Computed values

rock-salt ScN (Fm-3m) by PET-OMat-S (machine-learned potential) => compression modulus 196 GPa [experiment: bulk modulus = 221 GPa (powder, synchrotron XRD in a diamond anvil cell to 53.9 GPa)]
zinc-blende SiGe, biaxial ε∥ = +0.5%, (001) plane by DFT (PBE) => harmonic average of the effective mass of holes over crystal directions 0.144 m_0